Calculations on Ag1 B1 C4 N4 (P-43m, No. 215) with G0W0 from r2SCAN yield a calculated smallest vertical QP gap minus fundamental QP gap (G₀W₀ without e–h interaction) of 0.07 eV. With r2SCAN+DMFT at 600 K with a fixed double counting, we obtain for Ga1 Mn1 Ni2 (I4/mmm, No. 139) a magnetic-ion contribution to the states at the poorer edge of the DMFT gap (0 if there is no gap or a wide band sets it) of 0.00 % and a site-averaged persistent magnetic moment μ_Mn in DMFT of 3.42 μB. With HSE, we obtain for rock salt CaS a calculated band gap of 3.41 eV. Experiment gives CaS (Fm-3m) a band gap of 4.5 eV. With HSE, we obtain for Al1 As4 Ca3 Na3 (P63mc, No. 186) a calculated band gap of 1.60 eV. With r²SCAN, we obtain for the (102) surface of BeSiP2 (I-42d) a specific surface energy of 1.27 J/m². Calculations on Co2 K1 Se2 (I4/mmm, No. 139) (treated as non-magnetic) with r²SCAN yield a cell volume per atom of 19.0 Å^3/atom. Calculations on the Cu1 Pd1 S2 (104) surface (P42/mmc, No. 131) with r²SCAN yield a work function φ of 5.40 eV. Calculations on Fe7(AsO4)6 (P-1) with r2SCAN+U yield a cell volume per atom of 12.3 Å^3/atom. When it is measured, the volume is 12.10 Å³/atom (293 K, diffraction). Calculations on Ga1 H5 Na2 (I41/amd, No. 141) with r2SCAN+rVV10 yield a cell volume per atom of 14.2 Å^3/atom. With r²SCAN, we obtain for the Ag4 Bi2 O5 (001) surface (Pnna, No. 52) a specific surface energy of 0.41 J/m². With r²SCAN, we obtain for the Fe4 Mn3 (001) surface (I4/mmm, No. 139) a specific surface energy of 1.78 J/m². With r2SCAN+rVV10, we obtain for NaGaTe2 (I4/mcm) an E_form of -0.71 eV atom⁻¹. With r²SCAN, we obtain for the Mn2 Pd3 Sn1 (001) surface (C2/m, No. 12) a specific surface energy of 1.27 J/m². With derived from r2SCAN and from AFQMC on cohesion (with the RPA's size correction), we obtain for As1 Be1 P1 Si1 (Cc, No. 9) an AFQMC cohesive energy density of 0.229 eV/Å³. With PBEsol+DMFT at 600 K with a fixed double counting, we obtain for Fe1 Ge2 Mn3 (Amm2, No. 38) (double counting: fixed, bands: pbesol, kelvin: 600) a magnetic-ion contribution to the states at the poorer edge of the DMFT gap (0 if there is no gap or a wide band sets it) of 0.00 %. Calculations on pyrochlore-type Sc2Si2O7 with HSE yield a magnetization M of 0.00 μ_B/atom. With the RPA on the spins' coupling (on r2SCAN+U's orbitals), we obtain for Cr1 Cs1 F6 Mn1 (Imma, No. 74) an E_AFM − E_FM (RPA) of -6 meV per magnetic atom. Calculations on Mg1 Mo2 O4 (I-4m2, No. 119) with r²SCAN yield a shear modulus μ of 67 GPa and a Young's modulus of 177 GPa. With r²SCAN, we obtain for Sc2MgO (R-3m) a mass density of 3.13 g/cc, an energy above the lowest-energy combination of other phases of 60 meV atom⁻¹, a cohesive energy of the solid of 4.73 eV atom⁻¹ and a Fermi-level density of states of 0.63 per eV per atom. Calculations on the (001) surface of AgZn2GaSe4 (I-42m) with r²SCAN yield a specific surface energy of 0.46 J/m². Calculations on Ba3Al3N5 (P-1) with derived from G0W0 from HSE06 yield a G0W0 correction to the HSE06 band gap of 0.57 eV. Calculations on CdZnTeS (R3m) with HSE yield a calculated direct band gap of 1.54 eV. Calculations on In5 Ni1 (Pmma, No. 51) with r²SCAN yield an E_form of -0.07 eV atom⁻¹. With r²SCAN, we obtain for Fe5Co4 (I4/mmm) a shear modulus μ of 110 GPa and a Young's modulus of 279 GPa.